Computed values

Crystal & Symmetry & Case & Theory & Result & experiment \\
\hline
ordered Ge0.25Si0.75 & P-6m2 & lattice parameters set to SnSi3 values & PET-MAD-S 1.6 (machine-learned potential) & lowest q = 0 optical phonon frequency ν_opt (minus sign if imaginary) 75.06 cm^-1 & - \\
PbCl4 & I-42m & at 3 gigapascals & PET-OMat-S+D3(BJ) (machine-learned potential) & lowest q = 0 optical phonon frequency ν_opt (minus sign if imaginary) 67.23 cm^-1 & - \\
In2Al3As3P2 & R3m & +0.5% biaxial strain in the (0001) plane & r2SCAN meta-GGA & lowest q = 0 optical phonon frequency ν_opt (minus sign if imaginary) 43.56 cm^-1; mean high-frequency relative permittivity 8.838; n_avg (long-wavelength limit, mean over directions) 2.973 & - \\
BaHN & I4mm & - & r²SCAN+D3(BJ) & lowest q = 0 optical phonon frequency ν_opt (minus sign if imaginary) 170.9 cm^-1; mean high-frequency relative permittivity 4.540; n_avg (long-wavelength limit, mean over directions) 2.131; optical birefringence (extraordinary minus ordinary) -0.089 & - \\
ordered Cd0.2Hg0.4Zn0.4Se & R3m & - & Stillinger-Weber (force field) & lowest q = 0 optical phonon frequency ν_opt (minus sign if imaginary) 27.94 cm^-1 & - \\
rutile GeO2 & P42/mnm & +1% uniaxial deformation along [110] & DFT (PBEsol) & lowest q = 0 optical phonon frequency ν_opt (minus sign if imaginary) 152.4 cm^-1; mean high-frequency relative permittivity 4.432; n_avg (long-wavelength limit, mean over directions) 2.105 & unstrained GeO2 (P42/mnm): electronic permittivity = 4.4 (along c); unstrained GeO2 (crystalline, 6-coordinated Ge, P42/mnm): refractive index = 2.016 (at 589 nm, mean over crystal directions if anisotropic) \\
AsGa3N4 & R3m & - & DFT (PBEsol) & lowest q = 0 optical phonon frequency ν_opt (minus sign if imaginary) -67.60 cm^-1 & - \\
ordered Ga0.6Al0.4P0.6As0.4 & R3m & - & PET-OMAD-S (machine-learned potential) & lowest q = 0 optical phonon frequency ν_opt (minus sign if imaginary) 49.61 cm^-1; Tr(κL)/3 at 300 K 26.44 W/mK; basal-plane (⊥ c) lattice thermal conductivity at T = 300 K 31.15 W/mK; lattice thermal conductivity κL along c at 300 K 17.02 W/mK; average lattice thermal conductivity of the isotopically pure crystal at 300 K 26.84 W/mK & - \\